Computed values

Within MACE-MPA-0 (machine-learned potential), MoTaN₂ (P6̄m2, hexagonal) (remark: without LO-TO splitting) is found to have a highest phonon wavenumber at q = 0 (without LO–TO splitting) of 489 1/cm.

Within GW (G0W0@PBE), Mo₃WS₆Se₂ (Pm, monoclinic) (under uniaxial strain of +1% in the [010] direction, other dimensions fixed) is found to have a calculated smallest valence-to-conduction band gap at the same k-point of 1.908 eV.

Li₂NaRbO₂ (Pmn2₁, orthorhombic) (under uniaxial strain of +2.4% in the [001] direction, other dimensions fixed) was studied in DFT-r2SCAN, where its hole conductivity effective mass (directional harmonic mean) equals 2.210 m0.

Ge₅Si (P3m1, trigonal) (under biaxial strain of +2.25% in the (112̄0) plane, other dimensions fixed) was studied in GFN1-xTB (tight binding), where its min. optical phonon freq. at Γ (imag. as negative) equals 51.62 1/cm.

Ni₂Ge (P6₃/mmc, hexagonal) was studied in DFT-PBEsol, where its DOS within ~0.2 eV of E_F equals 0.603 states/eV per atom.

Within DFT-PBEsol, HfFe6Ge6 (P6/mmm) (no spin) is found to have a volume of 12.9 Å³/atom. When HfFe6Ge6 (P6/mmm) is measured, the volume is 13.48 Å³/atom (diffraction).

ZrSrO₃ (Pm3̄m, cubic) (at the lattice parameters of SrRuO₃) was studied in DFT-PBE, where its G_VRH equals 124.0 GPa, its Young's modulus (Voigt–Reuss–Hill average) equals 324.7 GPa, its C11 equals 576.3 GPa, its C12 equals 136.6 GPa and its C44 equals 82.92 GPa. When unstrained ZrSrO3 (perovskite, Pnma) is measured, the Young's modulus is 170 GPa.

Within DFT (LDA), SbNi3 (Pmmn) is found to have a DOS within ~0.2 eV of E_F of 0.718 states/eV per atom.

Within DFT-PBEsol, Nb₃Ba₂KO₉ (P3̄m1, trigonal) is found to have a formation energy per atom of -2.92 eV/atom.

Na2CoGaO4 (C2/m) (+1.6% uniaxial strain along [010]) was studied in DFT-PBEsol (remark: without LO-TO splitting), where its highest phonon wavenumber at q = 0 (without LO–TO splitting) equals 560 1/cm.

Within DFT-PBE, CsSn2PCl6 (P4/mmm) is found to have a DOS within ~0.2 eV of E_F of 1.567 states/eV per atom.

Mg3ZnSn2O8 (R-3m) was studied in rigid-ion Morse (force field) (remark: without LO-TO splitting), where its highest phonon wavenumber at q = 0 (without LO–TO splitting) equals 833 1/cm.

Within DFT-r2SCAN, HfZrSr₂O₆ (P4/mmm, tetragonal) is found to have a calculated smallest valence-to-conduction band gap at the same k-point of 4.093 eV.

Within DFT-r2SCAN, ZnMg₃O₄ (Pm3̄m, cubic) is found to have a calculated smallest valence-to-conduction band gap at the same k-point of 4.298 eV.

GaInTe₂ (R3m, rhombohedral) was studied in PET-OMAD-S+D3(BJ) (machine-learned potential), where its formation energy per atom equals -0.21 eV/atom.

Ge₄SSe₃ (Pm, monoclinic) (at the lattice parameters of Sn₄SSe₃) was studied in B3LYP, where its calculated band gap equals 2.04 eV. Experiment gives GeS0.25Se0.75 (alloy, Pnma) a band gap of 1.27 eV (nanostructure, diffuse reflectance).

Within PBE+D3(BJ), SnGe₃Si₂N₈ (Pm, monoclinic) (remark: doubtful) is found to have a hole conductivity effective mass (directional harmonic mean) of 1.562 m0.

rhombohedral BaTiO3 (R3m) (-3.6% uniaxial strain along [1-100]) was studied in rigid-ion Morse (force field) (remark: doubtful), where its volume equals 12.6 Å³/atom. Experimentally, unstrained BaTiO3 (R3m) has a volume of 12.84 Å³/atom (diffraction).

TiHf₂S₆ (P3̄m1, trigonal) (biaxial ε_∥ = +1.6%, (0001) plane) was studied in PBE+D3(BJ), where its lattice constant a equals 3.586 angstrom, its c-axis length equals 16.91 angstrom, its density equals 5.263 g/cm3, its nearest-neighbor distance averaged over all atoms equals 2.510 angstrom, its smallest first-neighbour distance of titanium equals 2.462 angstrom and its largest Ti–ligand distance in the first coordination shell equals 2.462 angstrom.

Cd8S3Te5 (P3m1) (+1% uniaxial strain along [0001]) was studied in DFT-PBEsol, where its mean lateral strain ε_lat equals -0.313 %.

KAlTe2 (P3m1) was studied in DFT-PBEsol, where its density equals 3.487 g/cm3, its nearest-neighbor distance averaged over all atoms equals 2.725 angstrom, its lattice constant a equals 4.404 angstrom, its c-axis length equals 9.108 angstrom and its average K-site bond length (4 nearest neighbors) equals 3.300 angstrom.

Cs2CuInBr6 (I4/mmm) (+0.75% biaxial strain in the (110) plane) was studied in PET-OMat-S (machine-learned potential), where its E_strain equals 0.344 meV per atom and its average in-plane normal stress (+ tensile, − compressive) equals 0.201 GPa.

Al₂NiNb (I4̄m2, tetragonal) was studied in DFT-PBEsol, where its lattice constant a equals 3.773 angstrom, its c-axis length equals 8.095 angstrom, its density equals 5.923 g/cm3, its nearest-neighbor distance averaged over all atoms equals 2.668 angstrom, its smallest first-neighbour distance of nickel equals 2.668 angstrom and its largest Ni–ligand distance in the first coordination shell equals 2.767 angstrom.

Within WC, MoW₃ (P2/m, monoclinic) (+1.5% [100] uniaxial strain) is found to have a DOS within ~0.2 eV of E_F of 0.496 states/eV per atom.